Calculated properties

## PbS, two-dimensional crystal
DFT (PBEsol) results
ionization potential: 4.46 eV

## In<sub>2</sub>YAl<sub>3</sub>N<sub>6</sub> in Cm, under biaxial strain of +1% in the (001) plane
DFT (PBEsol) results
remark: doubtful
hole effective mass m<sub>h</sub>* harmonically averaged over directions: 1.401 mₑ

## CoSnAs<sub>6</sub>O<sub>18</sub> in P1
PBE+U results
net magnetic moment μ: 0.12 μB/atom

## LiCa<sub>3</sub>MgB<sub>3</sub>N<sub>6</sub> in R-3m, under biaxial strain of +3.6% in the (0001) plane
DFT-LDA results
calculated smallest valence-to-conduction band gap at the same k-point: 2.395 eV

## PbSiCTe in R3m
HSE06+SOC results
calculated bandgap energy: 0.61 eV

## SbAgSn2Al2 in P-6m2, at 3 GPa
PBE+D3 results
remark: doubtful
mean density of states in a window of roughly ±0.2 eV centred on E<sub>F</sub>: 0.337 states/eV per atom

## β-Li<sub>3</sub>AsO<sub>4</sub>, +2.4% uniaxial deformation along [001]
DFT-LDA results
hole effective mass m<sub>h</sub>* harmonically averaged over directions: 2.916 mₑ

## rock-salt CsF
PBE0 results
calculated smallest valence-to-conduction band gap at the same k-point: 8.245 eV

## WN<sub>2</sub> in P6<sub>3</sub>/mmc, +1.2% uniaxial deformation along [0001]
PBE0@PBE results
calculated bandgap energy: 2.45 eV

## Zn<sub>2</sub>SSe in P3m1, under biaxial strain of -3.6% in the (0001) plane
Stillinger-Weber (force field) results
volume: 20.5 Å³/atom

## zinc-blende SnGe
DFT (PBE) results
volume: 30.6 Å³/atom

## Pd<sub>6</sub>AlBBi in P-6, -2.4% uniaxial deformation along [0001]
DFT (PBEsol) results
mean density of states in a window of roughly ±0.2 eV centred on E<sub>F</sub>: 0.317 states/eV per atom
E<sub>strain</sub>: 3.408 meV/atom
uniaxial stress σ (positive in tension): -3.181 GPa

## SiGe in I-4m2, +2% uniaxial deformation along [110]
Tersoff (force field) results
softest optical mode frequency at q = 0 (negative if unstable): 142.8 cm-1

## ilmenite-type MnCoO<sub>3</sub>
DFT (PBE) results
crystal density: 5.619 g/cm³
mean nearest-neighbor separation: 1.898 Å
unit-cell edge length a: 4.892 Å
c-axis lattice parameter: 13.85 Å
⟨d<sub>NN</sub>⟩ (Co site, 6-fold coordination): 2.064 Å
observed: a = 4.933, c = 13.71 Å (ilmenite, 298 K)

## Li<sub>2</sub>PdIn in F-43m, +2% uniaxial deformation along [111]
DFT (PBE) results
calculated bandgap energy: 0.00 eV

## Mg<sub>2</sub>CdHg<sub>3</sub>O<sub>6</sub> in R3, under biaxial strain of +2% in the (0001) plane
HSE06+D3(BJ) results
calculated bandgap energy: 0.67 eV

## perovskite RbMnF3 in Pm-3m
DFT (PBEsol) results
net magnetic moment μ: 0.00 μB/atom

## rock-salt NaF in Fm-3m
GW (G₀W₀@PBE) results
calculated bandgap energy: 10.41 eV
observed: band gap 11.5 eV (approximate)

## AlGaAsP in Pmm2, under biaxial strain of +2.4% in the (010) plane
r2SCAN+rVV10 results
volume: 22.2 Å³/atom

## V<sub>2</sub>S<sub>2</sub>SeTe in P3m1, lattice fixed to that of Mo<sub>2</sub>S<sub>2</sub>SeTe
PBE+D3(BJ) results
net magnetic moment μ: 0.29 μB/atom

## In<sub>3</sub>Al<sub>3</sub>PAs<sub>5</sub> in P3m1, +3% (0001) biaxial strain, out-of-plane dimension fixed
DFT-LDA results
remark: doubtful: the gap is so narrow that the bands may be inverted
hole effective mass m<sub>h</sub>* harmonically averaged over directions: 0.075 mₑ

## Li<sub>3</sub>Ag<sub>3</sub>Sn<sub>2</sub> in R3m, -0.5% uniaxial deformation along [1-100]
PBE+D3 results
mean density of states in a window of roughly ±0.2 eV centred on E<sub>F</sub>: 0.250 states/eV per atom

## SnTiO2Se in Pmm2, at 20 GPa
DFT (PBEsol) results
volume: 13.7 Å³/atom

## Sr<sub>2</sub>NbAgO<sub>6</sub> in Fm-3m
MACE-MPA-0 (machine-learned potential) results
volume: 14.1 Å³/atom

## zinc-blende BeS
DFT (PBEsol) results
modulus of rigidity (Hill average): 66.08 GPa
E<sub>Hill</sub>: 161.5 GPa
c<sub>11</sub>: 159.8 GPa
c<sub>12</sub>: 65.49 GPa
c<sub>44</sub>: 82.81 GPa

## oldhamite (CaS)
DFT (PBE) results
unit-cell edge length a: 5.717 Å
crystal density: 2.565 g/cm³
mean nearest-neighbor separation: 2.858 Å
observed: a = 5.689 Å (powder, X-ray diffraction), density 2.602 g/cm³ (oldhamite, X-ray)

## GaAl<sub>2</sub>Sb<sub>3</sub> in P3m1
PET-OMat-S (machine-learned potential) results
volume: 30.2 Å³/atom

## Sr<sub>3</sub>ZnO<sub>4</sub> in Pm-3m
DFT (PBEsol) results
enthalpy of formation: -2.29 eV per atom

## In<sub>2</sub>SeS in P-6m2
PET-OMat-S+D3(BJ) (machine-learned potential) results
modulus of rigidity (Hill average): 16.10 GPa
E<sub>Hill</sub>: 41.20 GPa
c<sub>11</sub>: 70.94 GPa
c<sub>12</sub>: 27.01 GPa
c<sub>13</sub>: 13.80 GPa
c<sub>33</sub>: 42.42 GPa

## ScInN2 in Pm
HSE06 hybrid DFT results
calculated bandgap energy: 2.65 eV

## LiMnPO<sub>4</sub> in Fdd2
PBE+U results
remark: not the ground state
largest local magnetic moment (spin contribution): 4.542 μ_B
observed: LiMnPO4 (Pnma): ordered moment 4.29 μB (for Mn)

## Co4SiGe3 in R3
DFT (PBE) results
remark: doubtful: it includes the strain energy of another functional's geometry
enthalpy of formation: -0.26 eV per atom